DFT results

B6 N1 P5 in P3m1; HSE06; volume 10.6 A^3/atom
B1 N1 in Fmm2, P = 2 GPa; r2SCAN+rVV10; volume 8.5 A^3/atom; vs experiment: B1 N1 (F-43m) at ambient pressure: volume = 5.91 Å³/atom (diffraction)
Al5 Cu1 Rh4 in P-6m2; PBEsol; electronic DOS in a window of about ±0.2 eV centered on the Fermi energy 0.600 states/eV per atom; Hill-averaged shear modulus GH 78.17 GPa; E_Hill 203.0 GPa; elastic constant C11 241.2 GPa; elastic constant C12 90.31 GPa; elastic constant C13 143.9 GPa
Hf2 In3 Mg6 Zr1 in C2/m; SCAN+rVV10; electronic DOS in a window of about ±0.4 eV centered on the Fermi energy 0.432 states/eV per atom
Cu1 Rh5 in P4/mmm; PBEsol; electronic DOS in a window of about ±0.2 eV centered on the Fermi energy 1.310 states/eV per atom; isotropically averaged Drude plasma energy 6.989 eV; ħω_p,ab 7.355 eV; intraband plasma energy for polarisation parallel to the c axis 6.191 eV; direction-averaged resistivity scaling figure of merit (ρ0λ) 4.741 10⁻¹⁶ Ω m²; ρ0λ within the basal plane 4.296 10⁻¹⁶ Ω m²
MgCdGe2As4 in I-4, +2% uniaxial strain along [100]; mBJ; theoretical energy gap 1.04 eV
alpha-FeSi2; SevenNet-l3i5 (machine-learned potential); volume 12.5 A^3/atom; vs experiment: volume = 12.47 Å³/atom (diffraction)
As4 Ba4 Hg1 Zn3 in P1; MACE-MPA-0 (machine-learned potential); volume 29.9 A^3/atom
ordered Rb2S0.5Se0.5 in P4/mmm, (001) plane strained biaxially by +1%, remaining dimensions unchanged; r2SCAN; strain energy per atom 0.962 meV per atom; mean in-plane stress σ∥ (positive = tensile) 0.366 GPa
Cd1 F6 Si1 in R-3, +1% isotropic strain within the (10-10) plane; PBEsol; lowest zone-center optical phonon frequency (negative if imaginary) 102.1 1/cm
Mg6SnAl in P4/mmm; HSE06 (remark: doubtful: the k-mesh, or the interpolation on it, may be too coarse); electronic DOS in a window of about ±0.2 eV centered on the Fermi energy 0.353 states/eV per atom
Mo1 Ti3 in Immm; PET-OMAD-S (machine-learned potential) (remark: without LO-TO splitting); maximum zone-center phonon frequency (no LO-TO splitting) 240 1/cm